DFT results

formula, space group, system, functional, remark, V/N [Å³ per atom], experiment
wurtzite ZnS, P63mc, uniaxially strained by +1.2% along [11-20], DFT (PBEsol), -, 19, unstrained ZnS (P63mc): volume 19.81 Å³/atom (diffraction)
ScCu4Cd, F-43m, -1.2% biaxial strain in the (110) plane, DFT (PBEsol), -, 14, -
BaSrAu4Ag2Zn4, C2/m, pressure: 6 GPa, hybrid DFT (HSE06), -, 20, -
CrFePd8Au2, Fmmm, -, DFT (PBEsol), not the ground state, 15, -
YCoH6, R-3m, -, GAM, -, 8, -
LaInTe2, R3m, -, DFT (r2SCAN), -, 38, -
BaAu2HfSe3S, P1, -, BEEF-vdW, -, 30, -
In2AsSb, R-3m, -, DFT (r2SCAN), -, 26, -
zinc-blende SrO, -, -, AFQMC, -, 22, SrO (Fm-3m): volume 17.01 Å³/atom (diffraction)
PdAuAgIn2, P3m1, -, hybrid DFT (HSE06), -, 20, -
Cd2Hg2SSe3, P3m1, -, vdW-DF3-opt1, -, 28, -
YZnAs, P-6m2, -, DFT (LDA), -, 19, -
CsRb2InBr3Cl, Pm, -, DFT (r2SCAN), -, 41, -
ZrMoN, P4/nmm, -, optB88-vdW, -, 14, -
Mg3Hg2Te5, R3m, -, PET-MAD-S 1.6 (machine-learned potential), -, 34, -
TiTaVC2, C2, -, hybrid DFT (HSE06), -, 12, -